GGA-PBEsol predicts that AsBr6CsLi2 [R-3, No. 148] has an energy of formation of -1.31 eV/atom.
HSE06 predicts that BaGaH$_5$ [No. 216] has a lattice constant a of 6.984 Å, a density of 4.135 g/cm³ and a mean distance to the nearest neighbour of 1.966 Å.
r²SCAN predicts that NiAuIn$_4$ [No. 123] has a resistivity times mean free path, ρλ (along c) of 12.08 10⁻¹⁶ Ω m².
SevenNet-0 (machine-learned potential) gives La2CrMoO8 [C2] (remark: without LO-TO splitting) a top optical phonon of 790 cm-1.
PET-OMAD-S (machine-learned potential) gives SrYGa [No. 139] an energy of formation of -0.34 eV/atom.
MACE-MPA-0 (machine-learned potential) gives Gd$_3$NiAg$_2$ [No. 123] a volume of 23.3 Å³/atom.
r²SCAN predicts that Zr$_2$CO [No. 123] has a lowest optical phonon at the zone centre (negative if imaginary) of 186.2 cm⁻¹.
HSE06 gives TaNi [No. 129] a lowest optical phonon at the zone centre (negative if imaginary) of 145.4 cm⁻¹.
r²SCAN gives orthorhombic perovskite BiInO$_3$ [No. 33] (ε$_{biax}$ = +1% in the (010) plane) a volume of 14.3 Å³/atom. In the lab, unstrained BiInO3 (Pna21) shows a volume of 13.99 Å³/atom (diffraction).
MACE-MPA-0 (machine-learned potential) gives Fe$_2$Co$_4$AlGaC$_2$ [No. 139] (remark: doubtful: the cell and its end members may not have kept one structure) an energy of mixing from FeCo2AlC and FeCo2GaC in the P4/mmm structure of 1.978 meV/atom.
WC gives Zr5Mo [Cmmm] a density of states within about 0.2 eV of the Fermi level of 1.248 states/eV per atom.
HLE16 predicts that BiSbSTeSe [No. 8] (ε$_{biax}$ = -1% in the (100) plane) has a calculated smallest direct gap of 0.806 eV.
r²SCAN gives Rh$_2$ZnGe [No. 123] a volume of 13.6 Å³/atom.
r²SCAN gives HfTaNb2C2 [P3m1] a density of 10.86 g/cm³, a mean distance to the nearest neighbour of 2.210 Å, a lattice constant a of 3.156 Å, a lattice constant c of 10.09 Å and a mean distance from the Hf site to its 3 nearest neighbours of 2.273 Å.
GGA-PBEsol predicts that Ti$_2$PdIn [No. 123] (remark: without LO-TO splitting) has a top optical phonon of 284 cm-1.
r²SCAN gives Cu$_2$HgSnSe$_2$Te$_2$ [No. 5] a mean distance from Se to its 4 nearest neighbours of 2.543 Å.